Computed values

PET-OMat-S (machine-learned potential) run on FeCo15Ni4 (P4/mmm) finished: volume = 11 Å³ per atom
LDA run on Cd1 Mg1 S2 (I4̄2d), on the lattice of PbMgS2 finished: computed smallest valence-to-conduction band gap at the same k-point = 1.246 eV
LDA run on GeH4 (P212121) finished: volume = 10 Å³ per atom
PBEsol run on Ga2 Ir3 Nb1 (P4/mmm), at 5 GPa (remark: doubtful) finished: speed of sound (shear waves, polycrystal) = 2.783 km s⁻¹, ΘD (elastic) = 384.0 K
HSE06+D3(BJ) run on C₃H₃IO₂ (Cmce), at 1.5 GPa finished: CBM effective mass = 1.63 m₀
WC run on Sn2 Te5 (C2/m) (remark: doubtful: it relaxed to a cell whose proportions differ from the given one's by over 8%) finished: formation enthalpy = -0.1 eV atom⁻¹
optB88-vdW run on α-MoB2 (P6/mmm), -1.5% biaxial strain in the (11-20) plane finished: volume = 9 Å³ per atom; vs experiment: unstrained MoB2 (P6/mmm): volume 8.14 Å³/atom (diffraction)
PET-OMat-S (machine-learned potential) run on Al2 Co4 Ge1 Si3 (Cm), at 15 GPa finished: volume = 12 Å³ per atom
GAM run on Co2 Cu1 Hf4 (R3̄m) finished: computed VBM–CBM gap = 0.0 eV
HSE06+D3(BJ) run on C₁₆H₁₄IN₃S₂ (P1) finished: computed VBM–CBM gap = 3.5 eV
r2SCAN run on Co6 Fe1 Ga3 (P2₁/m), -1.5% uniaxial strain along [100] finished: magnetization M = 1.1 μB per atom
OFR2 run on Ge2 Si1 Sn2 (R3m) (remark: doubtful: it includes the strain energy of another functional's geometry) finished: formation enthalpy = 0.1 eV atom⁻¹
LC-ωPBE run on tungsten disulfide (P6̄m2), +0.75% biaxial strain in the (0001) plane finished: computed smallest valence-to-conduction band gap at the same k-point = 6.168 eV; vs experiment: unstrained WS2 (P63/mmc): smallest direct gap 1.97 eV (spectroscopic ellipsometry)
PET-OMat-S (machine-learned potential) run on As1 In1 Sn1 (I4mm) finished: formation enthalpy = 0.1 eV atom⁻¹
SCAN run on rubidium lead bromide (Pnma) finished: directional harmonic mean hole mass ⟨1/mh*⟩⁻¹ = 1.494 m₀
PBEsol+DMFT run on Cu1 F4 Ge1 (C2/c), at 9 GPa finished: computed VBM–CBM gap = 4.3 eV
PBEsol run on Ca1 P2 Sr1 Zn1 (Cmc2₁) finished: formation enthalpy = -1.0 eV atom⁻¹
RPA@r²SCAN run on C1 Nb2 Se2 (R3̄m), started as R-3m finished: structural energy difference relative to the P3̄m1 form = 4.21 meV/atom
r2SCAN run on BaSrCa4P2Bi2 (I4mm) (remark: doubtful) finished: directional harmonic mean hole mass ⟨1/mh*⟩⁻¹ = 0.604 m₀
HSE06+D3(BJ) run on C6H3F3 (C2/c), at 3 GPa finished: lowest q = 0 optical phonon frequency ν_opt (minus sign if imaginary) = 46.50 1/cm
r2SCAN run on SnSi7 (P-4m2) finished: stiffness matrix element C33 = 150.4 GPa, stiffness matrix element C44 = 71.26 GPa, Poisson's ratio (Voigt–Reuss–Hill average) = 0.220, estimated Vickers hardness (empirical correlation) = 9.106 GPa, isotropic aggregate VP = 7.463 km s⁻¹, speed of sound (shear waves, polycrystal) = 4.472 km s⁻¹
r2SCAN run on Co4Ni (Immm), -1.6% biaxial strain in the (100) plane finished: volume = 10 Å³ per atom
HSE06 run on Cd1 Ge1 Rb2 Se4 (I4̄), +1.5% shear strain between [100] and [001] finished: computed smallest valence-to-conduction band gap at the same k-point = 2.503 eV, directional harmonic mean hole mass ⟨1/mh*⟩⁻¹ = 0.865 m₀, strain energy = 0.251 meV/atom, shearing stress = 0.156 GPa
LDA run on C7Cl5N (Pc) (remark: doubtful: it includes the strain energy of another functional's geometry) finished: formation enthalpy = 0.1 eV atom⁻¹